According to Boltzmann equation in PET-MAD, on a structure that the potential relaxed and DFT didn't, the calcium beryllium antimonide Ca2BeSb2 (Ibam) (temperature: 300, grain: 50) has a mean LTC at room temperature (phonon Boltzmann equation, machine-learned force field) of 3.73 W/(m·K), a MLIP-BTE lattice thermal conductivity κL in the best-conducting direction at room temperature of 4.13 W/(m·K), a lowest directional lattice thermal conductivity at room temperature from the Boltzmann transport equation with a machine-learning interatomic potential of 3.26 W/(m·K), a lattice thermal conductivity anisotropy ratio κ_max/κ_min at room temperature (BTE, machine-learned potential) of 1.27, a Tr(κL)/3 of the isotope-pure crystal at room temperature from the phonon Boltzmann equation with an ML interatomic potential of 3.76 W/(m·K) and an average phonon linewidth-to-frequency ratio at room temperature from the Boltzmann transport equation with a machine-learned interatomic potential of 1.26 %.
According to isotropic Eliashberg theory in r²SCAN, the nickel germanide NiGe2 (Fm-3m) (spin-orbit: if heavy) has an isotropic Eliashberg Tc of 0.2 K.
According to DFT-r2SCAN, PtSiP4 (P21/c) has a ΔHf of -0.46 eV per atom.
According to DFT-r2SCAN, Cs2SnBrCl5 (I4mm) has a ΔHf of -1.74 eV per atom.
According to r²SCAN+rVV10, Ba2OSe (Pmmn) has a calculated energy band gap of 2.37 eV.
According to DFT-r2SCAN, intermetallic HfZr2TiPt4 (Pm) has a cell volume per atom of 18.3 Å³/atom.
According to DFT-r2SCAN, intermetallic HfZrCu (I4mm) has a calculated energy band gap of 0.00 eV.
At the r²SCAN+rVV10 level, a (210)-oriented surface of tantalum osmium arsenide TaOsAs (Pnma) shows a specific surface energy of 1.62 J/m².
According to DFT-HSE06, Tl2SeS (P4/mbm) has a calculated Eg^dir of 1.34 eV.
According to Boltzmann equation in PET-MAD, on a structure that the potential relaxed and DFT didn't, the lutetium vanadium iridium antimonide LuVIr2Sb2 (I-42d) (temperature: 300) has a mean LTC at room temperature (phonon Boltzmann equation, machine-learned force field) of 3.70 W/(m·K), a MLIP-BTE lattice thermal conductivity κL in the best-conducting direction at room temperature of 3.92 W/(m·K), a lowest directional lattice thermal conductivity at room temperature from the Boltzmann transport equation with a machine-learning interatomic potential of 3.25 W/(m·K), a lattice thermal conductivity anisotropy ratio κ_max/κ_min at room temperature (BTE, machine-learned potential) of 1.21, a Tr(κL)/3 of the isotope-pure crystal at room temperature from the phonon Boltzmann equation with an ML interatomic potential of 3.70 W/(m·K) and an average phonon linewidth-to-frequency ratio at room temperature from the Boltzmann transport equation with a machine-learned interatomic potential of 1.01 %.
According to DFT-r2SCAN, Hf3B4N (R-3m) has a volumetric mass density of 11.90 g/cm3, an energy above the convex hull of competing phases of 33 meV per atom, a cohesive energy of the solid of 7.33 eV per atom and a total density of states (TDOS) at EF of 0.17 per eV per atom.
According to DFT-r2SCAN, the scandium zirconium nitride ScZrN2 (R-3m) (spin-orbit: if heavy) has a minimum over directions of the phonon-limited resistivity ρ at room temperature (r2SCAN, with SOC correction if any) of 12.97 micro-ohm cm, a maximum-to-minimum directional resistivity ratio from r2SCAN with any spin-orbit coupling correction of 1.08, a Ziman resistivity ρe-ph at T = 77 K (r²SCAN plus SOC correction, if any) of 0.72 micro-ohm cm, a (1/ρ)(dρ/dT) of the phonon-limited resistivity at room temperature in r2SCAN with any SOC correction of 0.476 % per K, a Drude relaxation time at room temperature of 8.6 fs and an intraband plasma energy at the r2SCAN level of 6.55 eV.
According to G₀W₀@r²SCAN, AuSi2P3 (Cmc21) (start: r²SCAN) has a smallest vertical quasi-particle gap at the G₀W₀ level with an r²SCAN reference of 1.73 eV and a r2SCAN-based G0W0 direct–fundamental gap difference of 0.29 eV.
According to DFT-HSE06, In6MoO12 (R3) has a calculated Eg^dir of 3.34 eV.
According to DFT-r2SCAN, the molybdenum boride Mo8B3 (P4) has a volumetric mass density of 9.26 g/cm3, an energy above the convex hull of competing phases of 134 meV per atom, a cohesive energy of the solid of 5.92 eV per atom and a total density of states (TDOS) at EF of 0.64 per eV per atom.
At the r²SCAN+rVV10 level, AsTe3 (R-3m) shows a shear modulus G of 12 GPa and a Young's modulus E of 34 GPa.
Experimentally, YB2C2 (P4/mbm) has a bulk modulus of 116 GPa (polycrystal). According to DFT-PBEsol, YB2C2 (Pbam) has a K0 of 189 GPa.
At the DFT-r2SCAN level, BaRu2Sb2 (I4/mmm) shows a volumetric mass density of 7.86 g/cm3, an energy above the convex hull of competing phases of 50 meV per atom, a cohesive energy of the solid of 4.47 eV per atom and a total density of states (TDOS) at EF of 0.32 per eV per atom.
At the a learned potential, quasi-harmonic to first order, on a structure that the potential relaxed and DFT didn't level, intermetallic Cu10Sn3 (P63/m) shows a direction-averaged linear CTE at room temperature (MLIP) of 18.0 ppm/K, a Grüneisen parameter γ at room temperature (MLIP) of 2.31, a thermal pressure coefficient at room temperature from a machine-learning potential of 6.58 MPa/K, a linear thermal expansion coefficient along the a axis at room temperature from a machine-learning potential of 18.9 ppm/K, a linear thermal expansivity parallel to b at room temperature (machine-learned force field) of 18.9 ppm/K and an αc (300 K, MLIP) of 16.2 ppm/K.
At the DFT-r2SCAN level, intermetallic FeNiPt (Imm2) shows a volumetric mass density of 13.39 g/cm3, an energy above the convex hull of competing phases of 46 meV per atom, a cohesive energy of the solid of 5.23 eV per atom and a total density of states (TDOS) at EF of 0.53 per eV per atom.
At the r²SCAN, from the Fermi surface level, intermetallic Cu4Zn5Al (P4/m) shows a direction-averaged plasma frequency of 8.13 eV.
According to DFT-r2SCAN, the scandium magnesium boride ScMgB4 (Pmma) has a calculated energy band gap of 0.00 eV.
At the DFT-r2SCAN level, the lanthanum gadolinium oxide LaGdO3 (Pna21) shows a K0 of 134 GPa.
According to G₀W₀@r²SCAN, the mercury indium telluride HgIn6Te4 (P-1) has a Fermi-level band narrowing in r2SCAN-based single-shot GW of -1 %, an occupied quasiparticle bandwidth from one-shot GW on r2SCAN of 8.05 eV and a Z(EF) from r2SCAN-based G0W0 of 0.74.
According to DFT-r2SCAN, intermetallic Nb3Tc4Ga2 (I4/mmm) has a cell volume per atom of 15.4 Å³/atom.
At the r²SCAN+rVV10 level, CrN2H2 (P63/mmc) shows a K0 of 81 GPa.
At the DFT-r2SCAN level, SrAgAl4Si2 (R-3m) shows a shear modulus G of 42 GPa and a Young's modulus E of 105 GPa.
At the DFT-r2SCAN level, TlSrMg3V3O12 (Imma) shows a cell volume per atom of 13.0 Å³/atom.
According to DFT-r2SCAN, Cs4CaMg2Br4Cl6 (Cmce) has a K0 of 15 GPa.
At the DFT-PBEsol level, the calcium palladium telluride CaPd4Te2 (P42/mnm) shows a ΔHf of -0.65 eV per atom.
According to DD-r²SCANH, the scandium aluminum nitride ScAl2N3 (Cmc21) has a calculated energy band gap of 4.84 eV.
At the DFT-r2SCAN level, the zirconium tin oxide ZrSnO4 (Cmmm) shows a calculated Eg^dir of 2.84 eV.